First-principles data

* triclinic NbS<sub>2</sub>IBr (No. 2): vdW-DF3-opt2 theoretical smallest direct gap 1.303 eV
* rhombohedral TlPbBr<sub>3</sub> (No. 161): SevenNet-l3i5 (machine-learned potential) elastic constant C44 7.31 GPa, Poisson's ratio (Hill average) 0.377, longitudinal speed of sound in a polycrystal 2.130 km/s, transverse speed of sound in a polycrystal 0.945 km/s, elastic Debye temperature 92.57 K
* monoclinic Bi<sub>4</sub>AsPSe<sub>3</sub>S (No. 8): r2SCAN+D4 (remark: doubtful: it includes the strain energy of another functional's geometry) formation energy -0.27 eV per atom
* cubic Cs<sub>2</sub>RbWF<sub>6</sub> (No. 225): DFT (r2SCAN) lowest optical phonon at the zone centre (negative if imaginary) -85.64 cm⁻¹
* hexagonal ZrP<sub>2</sub> (No. 191): DFT (PBEsol) density of states within about 0.2 eV of the Fermi level 0.584 states/eV per atom, mean Fermi velocity 7.120 10⁵ m/s
* tetragonal BeCd<sub>3</sub>Te<sub>4</sub> (No. 121): GW (G₀W₀@HSE06) theoretical smallest direct gap 2.373 eV
* Zn2STe (P-4m2), +1.6% uniaxial strain along [001]: DD-PBE0 theoretical smallest direct gap 1.730 eV
* rhombohedral ordered MgS<sub>0.25</sub>Se<sub>0.5</sub>Te<sub>0.25</sub> (No. 160): PET-OMat-S (machine-learned potential) (remark: without LO-TO splitting) highest zone-center phonon frequency 360 cm⁻¹
* orthorhombic Zr<sub>3</sub>Ru<sub>6</sub>Sn<sub>2</sub>Ge (No. 71): r2SCAN-L density of states within about 0.4 eV of the Fermi level 0.246 states/eV per atom
* monoclinic PdCu<sub>2</sub> (No. 12): r2SCAN+D3(BJ) volume 12.4 Å³ per atom
* tetragonal Ti<sub>2</sub>O (No. 136), constrained to the Zr<sub>2</sub>O lattice: OFR2 density of states within about 0.2 eV of the Fermi level 0.936 states/eV per atom
* cubic NiSi (No. 198), constrained to the NiGe lattice: DFT (r2SCAN) (remark: without LO-TO splitting) highest zone-center phonon frequency 311 cm⁻¹ [experimental value: NiSi (Pnma): highest zone-centre phonon 398 cm⁻¹ (film, Raman scattering at room temperature)]
* HfThBr8 (I-4m2, No. 119), lattice parameters set to HfThCl8 values: HSE06+BSE (remark: doubtful) binding energy of the lowest direct exciton 0.475 eV, refractive index at 589 nm with excitons 2.478
* monoclinic AgAuS<sub>2</sub> (No. 12), ε_[100] = +1%, uniaxial: r2SCAN+D3(BJ) longest distance from Ag to its first shell of neighbours 2.442 Å, mean transverse strain -0.241 %
* tetragonal RbMgSb (No. 129): PET-OMat-S+D3(BJ) (machine-learned potential) (remark: without LO-TO splitting) highest zone-center phonon frequency 261 cm⁻¹
* CoSi (Pnma), +2.4% biaxial strain in the (001) plane, other dimensions held: hybrid DFT (HSE06) lowest optical phonon at the zone centre (negative if imaginary) -238.7 cm⁻¹
* Ir2PdGa3 (P4/mmm), +4.5% shear strain between [100] and [001]: DFT (PBEsol) lowest optical phonon at the zone centre (negative if imaginary) 48.26 cm⁻¹
* tetragonal ordered Mg<sub>0.2</sub>Cd<sub>0.8</sub>O (No. 82), ε_[001] = -2.25%, uniaxial: DFT (PBEsol) energy relative to the unstrained cell 0.621 meV/atom, uniaxial stress, positive in tension -0.538 GPa
* monoclinic BaPbBiTaO<sub>6</sub> (No. 8): DFT (r2SCAN) lowest optical phonon at the zone centre (negative if imaginary) 49.95 cm⁻¹
* rhombohedral Cd<sub>6</sub>ZnS<sub>7</sub> (No. 160): Stillinger-Weber (force field) lowest optical phonon at the zone centre (negative if imaginary) 37.98 cm⁻¹
* rhombohedral KHBr<sub>2</sub> (No. 166): SevenNet-0 (machine-learned potential) (remark: without LO-TO splitting) highest zone-center phonon frequency 671 cm⁻¹
* tetragonal Ti<sub>2</sub>Rh (No. 139), -3.6% biaxial strain in (001), no Poisson relaxation: DFT (r2SCAN) mean Fermi velocity 5.103 10⁵ m/s, energy relative to the unstrained cell 56.46 meV/atom, mean in-plane stress, positive in tension -17.89 GPa
* hexagonal SrHgSn (No. 186), uniaxially strained by +2% along [0001], zero transverse strain: hybrid DFT (HSE06) (remark: without LO-TO splitting) highest zone-center phonon frequency 133 cm⁻¹
* tetragonal LuOBr (No. 129): hybrid DFT (HSE06) theoretical band gap 5.60 eV